DFT results

Within CHGNet 0.3.0 (machine-learned potential), NbWIr6 (P-6m2) (-2% strain applied along the [0001] axis) is found to have a volume of 15.0 Å3/atom.
Within GFN1-xTB (tight binding), WNbS2Se2 (P-6m2) is found to have a volume of 17.4 Å3/atom.
Within rev-vdW-DF2, ZrTi2SnS8 (P2) is found to have a volume of 20.9 Å3/atom.
Within PBE+D3(BJ), TaWSe4 (P-6m2) is found to have a volume of 20.6 Å3/atom.
RhCo6Ni5 (P3m1) (+1.6% strain applied along the [0001] axis) was studied in MACE-MPA-0 (machine-learned potential), where its volume equals 11.4 Å3/atom.
Nb3AlC2 (P63/mmc) was studied in PBEsol, where its volume equals 13.2 Å3/atom.
Experimentally, unstrained Bi (R-3m) has a volume of 35.38 Å³/atom (diffraction). Within PBEsol, rhombohedral Bi (R-3m) (biaxial ε∥ = +1.5%, (0001) plane) is found to have a volume of 34.8 Å3/atom.
Ir3Al (Pm-3m) was studied in r2SCAN, where its volume equals 14.1 Å3/atom.
Within LDA, W4S3Se5 (Pm) is found to have a volume of 18.7 Å3/atom.
TiNbN2 (C2/m) was studied in PET-OMAD-S (machine-learned potential), where its volume equals 9.9 Å3/atom.
Within MACE-MPA-0 (machine-learned potential), PdNi5Al6 (C2/m) is found to have a volume of 12.4 Å3/atom.
Within LDA, ScNiP (Pnma) is found to have a volume of 13.2 Å3/atom.
In the lab, unstrained MgTl (Pm-3m) shows a volume of 23.88 Å³/atom (diffraction). B2 MgTl (biaxial ε∥ = +0.75%, (001) plane) was studied in PBEsol, where its volume equals 23.9 Å3/atom.
rock salt VH was studied in r2SCAN, where its volume equals 7.5 Å3/atom.
Within r2SCAN, YTaAg2Cu8 (R3m) (biaxial ε∥ = +2%, (0001) plane) is found to have a volume of 14.4 Å3/atom.
When Ta (Im-3m) at ambient pressure is measured, the volume is 18.01 Å³/atom (diffraction). Within PET-OMAD-S (machine-learned potential), Ta (Im-3m) (at 10 GPa) is found to have a volume of 16.8 Å3/atom.
NaSr2SiI (P4mm) (-2% strain applied along the [001] axis) was studied in r2SCAN, where its volume equals 42.7 Å3/atom.
RuAs (Pnma) was studied in MACE-MPA-0 (machine-learned potential) (remark: doubtful: it relaxed to a cell whose proportions differ from the given one's by over 8%), where its volume equals 15.6 Å3/atom.
SrCaRu2O6 (Imm2) (+1.5% strain applied along the [100] axis) was studied in PBEsol, where its volume equals 11.7 Å3/atom.
Within rigid-ion Morse (force field), BaAl2ZrO6 (Imm2) is found to have a volume of 11.0 Å3/atom.
SnGe7Si4 (Cm) (-0.75% biaxial strain in the (010) plane) was studied in GFN1-xTB (tight binding), where its volume equals 23.9 Å3/atom.
CsBaClI2 (Pmmm) was studied in PBE, where its volume equals 52.3 Å3/atom.
Within PBE+U, AgNiRhF6 (P42nm) is found to have a volume of 13.6 Å3/atom.
Pt6ZnSn (P4/mmm) (-2.4% uniaxial strain along [001]) was studied in PBEsol, where its volume equals 15.3 Å3/atom.
HgZnSe2 (P3m1) (-2% uniaxial strain along [0001]) was studied in PBEsol, where its volume equals 25.4 Å3/atom.
WMoAsP (Pmm2) (+4.5% strain applied along the [010] axis) was studied in PBE, where its volume equals 15.6 Å3/atom.
Within EAM (force field), TaMo2 (P-3m1) is found to have a volume of 16.3 Å3/atom.
Within PW91, HfZrN2 (R-3m) (biaxial ε∥ = -1.5%, (0001) plane) is found to have a volume of 11.8 Å3/atom.
Within GFN1-xTB (tight binding), Ru2O3 (C2/c) is found to have a volume of 11.1 Å3/atom.
Within SevenNet-0 (machine-learned potential), InGa2AlO6 (R3) (-0.75% strain applied along the [1-100] axis) is found to have a volume of 10.5 Å3/atom.
Within LDA, TlSe-type InGaTe2 (I4/mcm) is found to have a volume of 27.2 Å3/atom.
Within PBE, InBaF3 (Pm-3m) is found to have a volume of 21.9 Å3/atom.